Simulation summary

HSE run on tetragonal CsTlO2 (P4_12_12, no. 92) finished: calculated direct gap Eg^dir = 2.52 eV
HSE run on SnO2 (Cmmm) finished: calculated direct gap Eg^dir = 0.76 eV, ρ_calc = 6.83 g/cm3, energy above the lowest-energy combination of other phases = 244 meV/atom; vs experimental value: SnO2 (P42/mnm): band gap 3.5 eV (n-type electrode); SnO2 (cassiterite, P42/mnm): density 6.99 g/cm³ (pure material)
r2SCAN+U run on monoclinic VTcBr4Cl2 (C2, no. 5) finished: calculated direct gap Eg^dir = 0.82 eV
HSE run on tetragonal GaZrF5 (P4mm, no. 99) finished: calculated direct gap Eg^dir = 5.51 eV, ρ_calc = 2.98 g/cm3, energy above the lowest-energy combination of other phases = 93 meV/atom
r2SCANh run on tetragonal SrTiN2 (I-42d, no. 122) finished: calculated direct gap Eg^dir = 3.61 eV, ρ_calc = 4.39 g/cm3, energy above the lowest-energy combination of other phases = 115 meV/atom; vs experimental value: SrTiN2 (P4/nmm): band gap 1.63 eV (polycrystal, optical absorption edge)
HSE run on MgZn3Te4 (P-4m2) finished: calculated direct gap Eg^dir = 2.45 eV; vs experimental value: MgZn3Te4 (alloy, F-43m): band gap 2.4 eV (UV-vis-NIR transmittance)
HSE run on tetragonal Pd2ZrS4 (I4_1/a, no. 88) finished: calculated direct gap Eg^dir = 1.37 eV
r2SCANh run on triclinic InHfTaO6 (P-1, no. 2) finished: calculated direct gap Eg^dir = 4.82 eV, bandgap calculated with spin–orbit coupling (SOC) = 4.81 eV, ρ_calc = 9.18 g/cm3, energy above the lowest-energy combination of other phases = 51 meV/atom